LaI3 (Cmcm) was studied in rVV10, where its energy of formation equals -1.9 eV per atom. Experiment gives it a formation enthalpy of -160 kcal/mol (298 K). W2AlC (P63/mmc) was studied in HSE06 hybrid DFT, where its lowest optical phonon at the zone centre (negative if imaginary) equals 56.63 cm⁻¹. α-AgGaO2 (R-3m) (-2% uniaxial strain along [0001]) was studied in r2SCAN meta-GGA, where its volume equals 12 Å³ per atom. Experiment gives unstrained AgGaO2 (Pna21) a volume of 13.59 Å³/atom (293 K, diffraction). Within DFT (PBEsol), Ba (Im-3m) (+1.5% biaxial strain in the (001) plane) is found to have a volume of 59 Å³ per atom. When unstrained Ba (Im-3m) is measured, the volume is 63.44 Å³/atom (300 K, diffraction). ordered Mg$_{0.4}$Hg$_{0.6}$S$_{0.2}$Te$_{0.8}$ (R3m, #160) was studied in vdW-DF-cx (remark: doubtful: it includes the strain energy of another functional's geometry), where its energy of formation equals -0.4 eV per atom. Pd$_4$Ag (R$\bar{3}$m, #166) was studied in r2SCAN meta-GGA (remark: without LO-TO splitting), where its top optical phonon equals 208 cm⁻¹. Within r2SCAN meta-GGA, Nb$_2$Al$_3$ (P4/m, #83) is found to have an energy of formation of -0.4 eV per atom. Within DFT-LDA, Rb2BeO2 (I4/mmm) (on the lattice of K2BeO2) is found to have a calculated smallest direct gap of 2.933 eV. Pb3SnS4 (R-3m) was studied in PET-MAD-S 1.6 (machine-learned potential), where its energy of formation equals -0.6 eV per atom. Within rVV10, TaWV2S8 (Pmm2) (+2.4% biaxial strain in the (010) plane, other dimensions held) is found to have a lowest optical phonon at the zone centre (negative if imaginary) of 20.79 cm⁻¹. Within DD-RSH-CAM, SiBr$_4$ (silicon(IV) bromide) (I$\bar{4}$2m, #121) is found to have a calculated band gap of 7.6 eV. MgLa$_2$SnO$_6$ (R$\bar{3}$, #148) (+2.4% uniaxial strain along [0001]) was studied in HSE06 hybrid DFT, where its calculated smallest direct gap equals 6.155 eV, its energy relative to the unstrained cell equals 4.706 meV/atom and its uniaxial stress, positive in tension equals 4.826 GPa. Within AM05, Pb$_2$CdSnSe$_4$ (R3m, #160) is found to have a mean electron mass of 0.12 electron masses. Within r2SCAN meta-GGA, Sr$_2$CdO$_3$ (P$\bar{3}$m1, #164) is found to have a volume of 16 Å³ per atom. Within r2SCAN meta-GGA, Ta2WZrC4 (Cmmm) is found to have an energy of formation of -0.6 eV per atom. Within HSE06 hybrid DFT, Rb$_2$SrSnPbSe$_4$ (Cm, #8) is found to have a calculated band gap of 1.4 eV.